First-principles data

We ran DFT-PBEsol on Sr4Ti4O11 [Amm2] and found that its reflectance at 589 nm is 11.85 %, its refractive index at 589 nm is 1.959, its extinction coefficient at 589 nm is 0.365, its refractive index at 193 nm is 1.940 and its extinction coefficient at 193 nm is 0.850.
We ran PBEsol+DMFT on Cr7Ga3 [C2/m] ([010] axis strained uniaxially by +3%) and found that its theoretical band gap is 0.00 eV.
When Cu5AgNi2 [I4/mmm] is calculated with SevenNet-l3i5 (machine-learned potential), the bulk modulus is 157 GPa.
In experiments on C3H4I2O2 (P21/c), the volume is 16.35 Å³/atom (130 K, diffraction). We ran r2SCAN+D3(BJ) on C3H4I2O2 [P2_1/c] and found that its volume is 16.3 Å³/atom.
We ran DFT-r2SCAN on C6H16I2N2Pd [C2/c] (at 4 GPa) and found that its theoretical smallest direct gap is 1.904 eV.
We ran PET-OMAD-S+D3(BJ) (machine-learned potential) on TaNb2VN4 [Pmm2] (+3% biaxial strain in the (001) plane, other dimensions held) and found that its lowest optical phonon at the zone centre (negative if imaginary) is 160.4 cm⁻¹.
Experimentally, unstrained BaSi2 (orthorhombic, BaSi2 type, Pnma) has a band gap of 1.3 eV (300 K, indirect; one of two listed values). When orthorhombic BaSi2 [Pnma] (+3.6% biaxial strain in the (100) plane, other dimensions held) is calculated with evGW@r2SCAN, the theoretical band gap is 1.67 eV.
When SnW2S8 [P-3m1] is calculated with r2SCAN+D3(BJ), the volume is 26.0 Å³/atom.
When KNa2Au3AsP [P1] is calculated with DFT-PBEsol, the volume is 23.0 Å³/atom.
Experiment gives S (Fddd) a volume of 25.76 Å³/atom (298 K, diffraction). We ran rev-vdW-DF2 on S [P3_221] (remark: doubtful: it relaxed to a cell whose proportions differ from the given one's by over 8%) and found that its volume is 23.7 Å³/atom.
When Be2Ag4SiGeS8 [Amm2] is calculated with PET-MAD-S 1.6 (machine-learned potential), the lowest optical phonon at the zone centre (negative if imaginary) is 33.11 cm⁻¹.
When KScPb2O6 [P4/mmm] (at 6 GPa) is calculated with DFT-r2SCAN, the lattice constant a is 4.058 Å, the lattice constant c is 8.404 Å, the density is 7.133 g/cm³, the mean distance to the nearest neighbour is 2.220 Å and the mean distance from the Pb site to its 6 nearest neighbours is 2.099 Å.
When Sc2NbVO8 [I-4m2] is calculated with DFT-HSE06, the energy of formation is -3.08 eV/atom.
When Sr2AuIn [Amm2] is calculated with DFT-HSE06, the transverse speed of sound in a polycrystal is 1.446 km/s and the elastic Debye temperature is 149.7 K.
We ran DFT-PBEsol on Sc3Ti3FeBiSb [P-6] and found that its net moment is 0.24 μB/atom.
We ran SevenNet-l3i5 (machine-learned potential) on Ir3PtNi2 [P3m1] (remark: without LO-TO splitting) and found that its top optical phonon is 271 cm-1.
We ran HSE06+D3 on Kr [Fm-3m] (at 8 GPa) and found that its volume is 29.0 Å³/atom.
We ran DFT-PBEsol on Zr2CrMnCo2 [Cmcm] (remark: doubtful) and found that its volume is 13.8 Å³/atom.
We ran DFT (LDA) on Cd4Hg4Se7Te [Pmm2] (remark: doubtful: it includes the strain energy of another functional's geometry) and found that its energy of formation is -0.30 eV/atom.
When YCo2NiGa4 [R-3m] is calculated with HISS, the density of states within about 0.2 eV of the Fermi level is 0.343 states/eV per atom.
In experiments on SrSnO3 (perovskite, Pnma) at ambient pressure, the density is 6.434 g/cm³ (from unit-cell volume). We ran DFT-HSE06 on SrSnO3 [Imma] (at 5 GPa) and found that its lattice constant a is 5.659 Å, its lattice constant b is 7.966 Å, its lattice constant c is 5.712 Å, its density is 6.561 g/cm³, its mean distance to the nearest neighbour is 2.123 Å and its shortest distance from O to its first shell of neighbours is 2.036 Å.
When CoNi5 [Cmmm] is calculated with MACE-MPA-0 (machine-learned potential), the energy of formation is 0.00 eV/atom.
When Ca2Zn4AlSn3 [C222] is calculated with DFT-HSE06 (remark: doubtful), the density of states within about 0.2 eV of the Fermi level is 0.187 states/eV per atom.
When zinc-blende ZnS is calculated with TPSS (remark: doubtful: it includes the strain energy of another functional's geometry), the energy relative to the P63mc structure is 0.15 meV/atom.